- TiCoNi$_6$ [P4/mmm]: LDA density of states within about 0.4 eV of the Fermi level 1.141 states/eV per atom, spin polarisation near the Fermi level -49.44 %, largest spin moment on one atom 1.699 μB, magnetocrystalline anisotropy (positive for an easy axis) -0.044 meV/atom, magnetocrystalline anisotropy per volume (positive for an easy axis) -0.672 MJ/m³, orbital moment of the most magnetic element 0.129 μB
- Pd$_6$NiCu [P4/mmm]: PBEsol density of states within about 0.4 eV of the Fermi level 1.389 states/eV per atom, spin polarisation near the Fermi level -24.11 %, largest spin moment on one atom 0.753 μB
- Ti$_3$MoRuCo [P4mm]: r2SCAN density of states within about 0.4 eV of the Fermi level 0.743 states/eV per atom
- Ba2SrFe2PbO9 [P-3m1]: TM density of states within about 0.4 eV of the Fermi level 0.194 states/eV per atom, spin polarisation near the Fermi level -4.26 %, largest spin moment on one atom 3.224 μB
- RuRhAl$_2$ [P4/mmm]: PBEsol (remark: doubtful: it relaxed to a cell whose proportions differ from the given one's by over 8%) density of states within about 0.4 eV of the Fermi level 0.449 states/eV per atom, shear modulus (Hill average) 120.8 GPa, Young's modulus (Hill average) 305.4 GPa, elastic constant C11 364.8 GPa, elastic constant C12 142.0 GPa, elastic constant C13 139.2 GPa
- In4Ga3Te6Se [P-1]: LDA density of states within about 0.4 eV of the Fermi level 0.446 states/eV per atom
- LaPt$_4$Ni [P$\bar{3}$1m]: r2SCAN+SOC density of states within about 0.4 eV of the Fermi level 0.713 states/eV per atom
- NbAu$_3$ [P4/mmm]: PBEsol density of states within about 0.4 eV of the Fermi level 0.540 states/eV per atom
- Ca$_{10}$PbSb$_5$ [Amm2], widely separated impurity pair: LDA density of states within about 0.4 eV of the Fermi level 0.325 states/eV per atom
- Sr$_6$PdZn [P$\bar{3}$1c], substitutional Ag on the Pd site, 1/4 substitution: HSE06 density of states within about 0.4 eV of the Fermi level 0.798 states/eV per atom
- Mg$_2$Sc$_6$O [Fm$\bar{3}$m]: r2SCAN density of states within about 0.4 eV of the Fermi level 0.996 states/eV per atom
- Hf$_4$Ru$_7$Ge$_6$ [Im$\bar{3}$m]: TASK (remark: doubtful: the average over energy may be far from the value at the Fermi level itself, and can even change the other way) density of states within about 0.4 eV of the Fermi level 0.431 states/eV per atom
- Y8C3NS4 [R-3m], Cl substituting for S (site 2 of 2), 1 in 8: r2SCAN+rVV10+SOC density of states within about 0.4 eV of the Fermi level 0.183 states/eV per atom
- Sc$_4$ZrZn [P4/mmm]: BEEF-vdW density of states within about 0.4 eV of the Fermi level 1.383 states/eV per atom
- CaCu$_2$Ge [P6$_3$/mmc]: LDA density of states within about 0.4 eV of the Fermi level 0.364 states/eV per atom
- RuIr$_2$NiAl$_4$ [P4mm]: r2SCAN+SOC density of states within about 0.4 eV of the Fermi level 0.236 states/eV per atom
- YGa$_4$Al [Pmma], neutral Al antisite on the Ga site (next to 1 Al, 8 Ga and 3 Y), 48 atoms/cell: PBEsol density of states within about 0.4 eV of the Fermi level 0.366 states/eV per atom
- CoPd [P3m1]: PBEsol+SOC density of states within about 0.4 eV of the Fermi level 1.083 states/eV per atom, largest spin moment on one atom 1.970 μB, largest orbital moment on one atom, in size 0.109 μB [experiment: Co0.5Pd0.5 (alloy, Fm-3m): ordered moment 1.97 μB (for Co, magnetic diffuse neutron scattering)]
- CaMg$_4$Rh [Pmma], substitutional Ag on the Mg site (6-fold site), 1/16 substitution: r2SCAN-L density of states within about 0.4 eV of the Fermi level 0.513 states/eV per atom
- La$_9$Al$_3$O$_2$ [P$\bar{3}$m1], substitutional C on the O site, 1/4 substitution: PBEsol density of states within about 0.4 eV of the Fermi level 0.927 states/eV per atom
- CaPdPtGe$_2$ [Cmme]: r2SCAN+SOC density of states within about 0.4 eV of the Fermi level 0.449 states/eV per atom
- ScFeIn$_5$ [Pmmm]: HSE06 density of states within about 0.4 eV of the Fermi level 0.315 states/eV per atom, largest spin moment on one atom 2.927 μB
- MgNiAu6 [P4/mmm]: HSE06 density of states within about 0.4 eV of the Fermi level 0.288 states/eV per atom
- A15 Mo$_3$Ge, substitutional Au on the Mo site, 1/24 substitution: PBEsol density of states within about 0.4 eV of the Fermi level 0.555 states/eV per atom
- YMn4Si2 [Cmmm], neutral Y self-interstitial (Y(i)), 28-atom cell: r2SCAN density of states within about 0.4 eV of the Fermi level 0.616 states/eV per atom
- Cu$_5$Ge [Cmmm], neutral Cu antisite on the Ge site, 36 atoms/cell: v2-sregTM density of states within about 0.4 eV of the Fermi level 0.321 states/eV per atom
- ordered Sn$_{0.5}$Si$_{0.125}$Ge$_{0.375}$ [Pmm2], neutral Sn vacancy (site 4 of 4), 32 atoms/cell: r2SCAN density of states within about 0.4 eV of the Fermi level 0.206 states/eV per atom
- La$_{14}$AlSn [P4/mmm]: r2SCAN density of states within about 0.4 eV of the Fermi level 1.283 states/eV per atom
- ScCu$_9$Al$_2$ [C2/m]: PBEsol density of states within about 0.4 eV of the Fermi level 0.467 states/eV per atom
- KLiHgF6 [P312], neutral He interstitial, 27-atom cell: r2SCAN (remark: doubtful: the average over energy may be far from the value at the Fermi level itself, and can even change the other way) density of states within about 0.4 eV of the Fermi level 0.589 states/eV per atom
- MgHfNi$_4$ [F$\bar{4}$3m], neutral Hf antisite on the Mg site, 24 atoms/cell: r2SCAN+rVV10 density of states within about 0.4 eV of the Fermi level 0.719 states/eV per atom
- Ni$_5$Al [Cmmm]: r2SCAN density of states within about 0.4 eV of the Fermi level 0.855 states/eV per atom, spin polarisation near the Fermi level -52.91 %, largest spin moment on one atom 0.496 μB